Calculated properties

At the r2SCAN0 level, forsterite (Mg2SiO4) (Pnma) (remark: without LO-TO splitting) shows a top optical phonon of 1016 cm⁻¹. Experiment gives it a highest zone-centre phonon of 987 cm⁻¹ (single crystal, infrared reflectivity).

At the r2SCAN meta-GGA level, cubic LAO (remark: without LO-TO splitting) shows a top optical phonon of 664 cm⁻¹.

At the r2SCANh level, Ga2AgNaO4 (I-4, no. 82) (remark: without LO-TO splitting) shows a top optical phonon of 759 cm⁻¹.

According to HSEsol, Aurivillius-phase barium bismuth niobate (remark: without LO-TO splitting) has a top optical phonon of 827 cm⁻¹.